First-principles data

Compound & Space group & Functional & Remark & Result & measured \\
\hline
SnIrO4 & Cmmm & r²SCAN & the magnetic order is undecided & largest atomic moment 0.42 μB; magnetisation 0.00 T; size of the spin polarisation at Fermi level 0.00 %; lead of parallel spins over the best other order -6 meV per magnetic atom & - \\
Li2Co(PO4)F & Pnma & r2SCAN+U & - & largest atomic moment 2.61 μB; magnetisation 0.00 T; lead of parallel spins over the best other order -5 meV per magnetic atom & - \\
Cs2TlMnICl5 & P4/mmm & r2SCAN+rVV10 & - & largest atomic moment 4.10 μB; magnetisation 0.00 T; size of the spin polarisation at Fermi level 0.00 %; lead of parallel spins over the best other order -7 meV per magnetic atom & - \\
Ag2InSbO6 & Pn-3 & r2SCAN+rVV10 & the magnetic order is undecided & largest atomic moment 0.31 μB; magnetisation 0.10 T; size of the spin polarisation at Fermi level 100 %; lead of parallel spins over the best other order 3 meV per magnetic atom & - \\
Mn7Si2O18 & P4_2/mnm & r2SCAN+U & - & largest atomic moment 2.52 μB; magnetisation 0.00 T; lead of parallel spins over the best other order -30 meV per magnetic atom & - \\
Nb15Fe16Sb16 & I-43m & r²SCAN & the magnetic order is undecided & largest atomic moment 1.46 μB; magnetisation 0.00 T; size of the spin polarisation at Fermi level 0.00 %; lead of parallel spins over the best other order -47 meV per magnetic atom & - \\
ordered MnSn0.5Ge0.5 & P1 & r²SCAN & the magnetic order is undecided & largest atomic moment 3.55 μB; magnetisation 1.05 T; size of the spin polarisation at Fermi level 15 %; lead of parallel spins over the best other order 0.0 meV per magnetic atom & - \\
LaFe2Co11 & P4/mbm & r²SCAN & - & largest atomic moment 2.94 μB; magnetisation 1.59 T; size of the spin polarisation at Fermi level 76 %; lead of parallel spins over the best other order 92 meV per magnetic atom & - \\
SrCoP & I4_1md & r²SCAN & - & largest atomic moment 1.66 μB; magnetisation 0.00 T; size of the spin polarisation at Fermi level 0.00 %; lead of parallel spins over the best other order -61 meV per magnetic atom & - \\
GaMo3N5 & Cm & r²SCAN & the magnetic order is undecided & largest atomic moment 0.11 μB; magnetisation 0.00 T; size of the spin polarisation at Fermi level 45 % & - \\
U2TiC2 & I4/mmm & r²SCAN & - & largest atomic moment 1.41 μB; magnetisation 0.00 T; size of the spin polarisation at Fermi level 0.00 %; lead of parallel spins over the best other order -19 meV per magnetic atom & - \\
TiFeGe & P-62m & r²SCAN & - & largest atomic moment 2.29 μB; magnetisation 0.00 T; size of the spin polarisation at Fermi level 0.00 %; lead of parallel spins over the best other order -92 meV per magnetic atom & - \\
V3Te2Se & P6_3/mmc & r2SCAN+rVV10 & - & largest atomic moment 2.49 μB; magnetisation 0.00 T; lead of parallel spins over the best other order -187 meV per magnetic atom & - \\
Mn5S8 & F-43m & HSE06+D3 & the magnetic order is undecided & largest atomic moment 4.15 μB; magnetisation 0.91 T; lead of parallel spins over the best other order 19 meV per magnetic atom & - \\
CoMn2O5 & Cc & r2SCAN+U & - & largest atomic moment 2.63 μB; magnetisation 0.00 T; lead of parallel spins over the best other order -34 meV per magnetic atom & - \\
NiMnIn2O6 & P21/c & r2SCAN+U & - & largest atomic moment 2.74 μB; magnetisation 0.56 T; lead of parallel spins over the best other order 9 meV per magnetic atom & ordered moment = 3 μB (for Mn, 1.5 K, neutron powder diffraction) \\